berlinite (AlPO$_{4}$) by PBE0@PBE → computed band gap 8.39 eV; vs lab value: AlPO4 (phase not stated): optical gap = 8.1 eV
Sr$_{2}$ZrGeO$_{6}$ in Amm2 by optB86b-vdW → hole mass (harmonic mean over directions) 1.470 m_e
In$_{4}$P$_{3}$As in Cm by r²SCAN+D3(BJ) → lowest optical phonon at the zone centre (negative if imaginary) 49.60 cm⁻¹
HfZr$_{2}$Ti$_{2}$N$_{5}$ in C2/m by GGA-PBE → lattice constant a 9.965 Å, lattice constant b 4.474 Å, lattice constant c 7.049 Å, density 7.858 g/cm³, mean distance to the nearest neighbour 2.189 Å, β of the conventional cell 134.9 °
AlAg in C2/m, under biaxial strain of -1% in the (100) plane by GGA-PBE → longest distance from Ag to its first shell of neighbours 3.022 Å, strain normal to the (100) plane 1.646 %
CuF2 in Pbca by rVV10 (remark: not the ground state) → volume 11.2 Å³/atom; vs lab value: CuF2 (P21/c): volume = 11.45 Å³/atom (diffraction)
MgCd$_{2}$ZnSe$_{4}$ in Pmmm, external pressure of 3 GPa by PBEsol+D3(BJ)+U (remark: doubtful) → density of states within about 0.2 eV of the Fermi level 0.112 states/eV per atom
CsNiCl3-type CsCdBr$_{3}$, uniaxially strained by +1% along [0001], zero transverse strain by PBE0 → computed smallest direct gap 4.655 eV; vs lab value: unstrained CsCdBr3 (P63/mmc): optical gap = 4.1 eV (experimental value quoted from earlier work)
Ti$_{4}$C$_{3}$ in R$\bar{3}$m, +3% biaxial (10$\bar{1}$0) strain at constant perpendicular cell length by GFN1-xTB (tight binding) (remark: doubtful: it relaxed to a cell whose proportions differ from the given one's by over 8%) → energy relative to the unstrained cell 26.17 meV/atom, mean in-plane stress, positive in tension 9.489 GPa
LuMn4Al8 in I4/mmm by WC → computed band gap 0.00 eV
SrTiO$_{3}$ in Amm2, constrained to the BaTiO$_{3}$ lattice by GW (G0W0 from PBE) → computed band gap 4.19 eV; vs lab value: unstrained SrTiO3 (cubic perovskite, Pm-3m): band gap = 3.2 eV
SbGaAl2N4 in P-42m by GGA-PBEsol → computed band gap 0.00 eV